With diffusion Monte Carlo on cohesion (with LDA's fixed nodes, against r2SCAN), we obtain for Li2BaTe2 (space group P-3m1) a DMC correction to the cohesive energy of 0.09 eV per atom.
Calculations on Ti2CS (space group #194) with the RPA on formation and cohesion (on r2SCAN's orbitals) yield a RPA atomization energy per atom of 6.13 eV per atom.
With DFT-r2SCAN, we obtain for Nb2OsB2 (space group P4/mnc) a cell volume per atom of 11.9 Å³/atom.
Calculations on the (01-15) surface of Li2HfTeO6 (space group R3) with DFT-r2SCAN (remark: may be polar) yield a surface energy per unit area of 1.65 J/m².
With DFT-HSE06, we obtain for ordered InSb0.5P0.5 (space group #122) a calculated band-gap energy of 0.76 eV.
Calculations on TaCu2 (space group P6/mmm) with the RPA on formation and cohesion (on r2SCAN's orbitals) yield a RPA atomization energy per atom of 4.82 eV per atom and an ACFDT-RPA formation energy of 0.04 eV per atom.
With r2SCAN+rVV10, we obtain for Ag2CdSiO4 (space group I-4) a ΔHf of -1.49 eV per atom.
With DFT-HSE06, we obtain for Ca4AsBr5 (space group C2/m) a calculated minimum vertical gap between the valence and conduction bands of 2.75 eV.
With r2SCAN+DMFT at 600 K with a fixed double counting, paramagnetic, we obtain for Mn3Ni5 (space group Cmmm) a PM-state E_gap (DMFT) of 0.0 eV, a largest instantaneous local magnetic moment along one axis from DMFT of 3.48 Bohr magnetons and a largest long-lived local moment along one axis in paramagnetic DMFT of 3.25 Bohr magnetons.
With DFT-HSE06, we obtain for CaLa3MgAlO8 (space group Amm2) a cell volume per atom of 12.8 Å³/atom.
With DFT-PBEsol, we obtain for cubic titanium carbide a magnetization M of 0.00 μ_B/atom.
With AFQMC on the volume (with the RPA's size correction), we obtain for silver gallium telluride (AgGaTe2) (space group #122) an AFQMC equilibrium volume of 30.12 Å³/atom, a relative change in cell volume on going from DFT to auxiliary-field QMC of -2.0 % and an auxiliary-field QMC bulk modulus B of 49 GPa. Experimentally, it has a volume of 29.51 Å³/atom (diffraction) and a bulk modulus of 41.21 GPa (powder).
With AFQMC on the volume (with the RPA's size correction), we obtain for RbSbO2 (space group #15) an AFQMC equilibrium volume of 20.44 Å³/atom and a relative change in cell volume on going from DFT to auxiliary-field QMC of -3.1 %.
With DFT-r2SCAN, we obtain for Al2GeO5 (space group #58) a ΔHf of -2.74 eV per atom.
Calculations on Ni3O4 (space group #65) with r2SCAN+U yield a bulk modulus of 165 GPa.
Calculations on Sr2ScRuO6 (space group #12) with DFT-HSE06 yield a maximum local magnetic moment of 1.63 Bohr magnetons, a magnetization of 0.00 T and a magnetic energy difference ΔE = E_other − EFM (lowest-energy other order) of -40 meV per magnetic atom. Experiment gives Sr2ScRuO6 (P21/c) an ordered moment of 1.97 μB (for Ru, 3 K, neutron powder diffraction).